Calculated properties

beta-tritin tetranitride by MACE-MPA-0 (machine-learned potential) -> c44 27.86 GPa, νH 0.370, empirically estimated Vickers hardness 5.525 GPa, longitudinal sound speed in the polycrystalline material 5.562 km/s, vt (polycrystal) 2.528 km/s, θD from elastic constants 329.5 K; vs observed: Sn3N4 (Fd-3m): Vickers hardness 11 GPa (load 1 N)